crystal & symmetry & system & theory & remark & result & experiment \\
\hline
Lu₂Ge₂O₅ & P3̄m1 & - & rVV10 & - & lowest ω_opt(Γ) (< 0 if imaginary) -174.5 cm⁻¹ & - \\
TaS₂ (tantalum disulphide) & - & free-standing 2D crystal, ε_biax = -1.2% in plane & DFT (PBEsol) & without LO-TO splitting & highest optical phonon frequency at Γ 397 cm⁻¹ & - \\
CaLaCo2O6 & Fm-3m & - & PBE+U & - & N(E) within ~0.2 eV of E_F 0.824 states/eV per atom; spin polarization near the Fermi level -81.56 %; maximum local spin moment 1.856 μ_B & - \\
In₃AlP₂N₂ & Ima2 & - & DFT (PBE) & - & formation energy per atom -0.1 eV per atom & - \\
ScLuAlInO₆ & R3 & - & SevenNet-0 (machine-learned potential) & without LO-TO splitting & highest optical phonon frequency at Γ 617 cm⁻¹ & - \\
Nb₅Ga₁₃ & Cmmm & uniaxial ε_[001] = -3%, ε_⊥ = 0 & DFT (PBE) & - & N(E) within ~0.4 eV of E_F 0.263 states/eV per atom; strain-induced change in total energy 10.65 meV atom⁻¹; uniaxial stress σ (positive in tension) -7.131 GPa & - \\
Ga₆Se₇ & P2₁/m & - & DFT (PBEsol) & - & average volume per atom 21 A^3/atom & - \\
KFeRuF₆ & Imma & - & PBE+U & - & formation energy per atom -2.4 eV per atom & - \\
wurtzite CdTe & P63mc & +1% uniaxial strain along [1-100], other dimensions held & DFT (PBEsol) & - & theoretical lowest direct bandgap 0.676 eV & CdTe (P63mc): band gap = 1.47 eV (film, UV-Vis absorption) \\
Ni₂CN & P4/mmm & fixed V₂CN cell & DFT (PBE) & - & lowest ω_opt(Γ) (< 0 if imaginary) -364.9 cm⁻¹ & - \\
Hf2Ni2GeSi3 & Pm & +2% uniaxial strain along [100], other dimensions held & DFT (PBE) & - & mean nearest-neighbour distance 2.448 Å; shortest Si–X distance (X in the first shell) 2.311 Å; longest Si–X distance (X = first-shell neighbor) 2.379 Å & - \\
Cr₂HF & P4̄m2 & P = 3 GPa & DFT (PBEsol) & not the ground state & total magnetic moment per atom 1.0 μ_B/atom & - \\
O3-type sodium thiochromite & R3̄m & - & DFT (PBEsol) & - & average volume per atom 17 A^3/atom & volume = 17.77 Å³/atom (300 K, diffraction) \\
MnAu & Pm3̄m & - & DFT (r2SCAN) & not the ground state & formation energy per atom -0.3 eV per atom & - \\
LuTaO₄ (lutetium orthotantalate) & P4̄m2 & P = 9 GPa & GW (G0W0 from PBE) & doubtful & theoretical bandgap 2.2 eV & - \\
ZrPtSi & F-43m & - & DFT (LDA) & - & lowest ω_opt(Γ) (< 0 if imaginary) 217.7 cm⁻¹ & - \\